Simulation summary

| Crystal | Space group | Method | Remark | Result | experiment |
|---|---|---|---|---|---|
| orthorhombic Nd2O3 | Cmc21 | r²SCAN | - | volume 15.8 Å³ per atom | Nd2O3 (P321): volume = 15.35 Å³/atom (diffraction) |
| triclinic Hg5Ga2Ge2Se11 | P1 | r²SCAN | - | density 6.35 g/cm³; energy above competing phases 38 meV/atom; cohesive energy 2.53 eV/atom | - |
| rhombohedral Cs2Re2Se5 | R-3c | r2SCAN+rVV10 | the crystal is unstable | energy to give off solid Se 0.50 eV per Se atom | - |
| cubic HoAuSb | F-43m | r²SCAN | - | formation energy -0.80 eV per atom | - |
| δ-LiV2O5 | - | r²SCAN | - | computed least direct gap 0.67 eV | - |
| orthorhombic K2Mn4GeTe3 | Amm2 | r2SCAN+rVV10 | - | net magnetic moment 0.00 μB per atom | - |
| monoclinic KSmZrO4 | Pc | r2SCAN+rVV10 | - | density 4.49 g/cm³; energy above competing phases 108 meV/atom | - |
| tetragonal AuAlS2 | I-42d | r²SCAN | - | density 5.74 g/cm³; energy above competing phases 146 meV/atom; cohesive energy 3.94 eV/atom | - |
| monoclinic LaTaO4 | C2/c | HSE06 | - | computed band gap 5.69 eV | - |
| Li3Fe2P3O8 | Pm | r2SCAN+U | - | net magnetic moment 0.00 μB per atom | - |
| trigonal FeCoPt | P-3m1 | r²SCAN | - | net magnetic moment 1.81 μB per atom | - |
| tetragonal SrMn2H6 | I41md | r²SCAN | - | formation energy -0.29 eV per atom | - |
| orthorhombic NiIr5Si2 | Fmm2 | r²SCAN | - | largest atomic moment 0.59 μB; magnetisation 0.13 T; size of the spin polarisation at Fermi level 25 %; lead of parallel spins over the best other order 11.6 meV per magnetic atom | - |
| cubic BiFeO3 | I213 | r2SCAN+U | - | net magnetic moment 0.00 μB per atom | BiFeO3 (perovskite): saturation moment per atom = 0.01 μB (in a saturating field, 5 K, weak ferromagnetism of canted antiferromagnet, epitaxial film, SQUID magnetometry) |
| tetragonal LuIr2Si2 | P4/nmm | r²SCAN | - | shear modulus 66 GPa; Young's modulus 177 GPa | - |
| monoclinic Na2Mn2As2O7(AsO4) | C2 | r2SCAN+U | the magnetic order is undecided | net magnetic moment 0.50 μB per atom | - |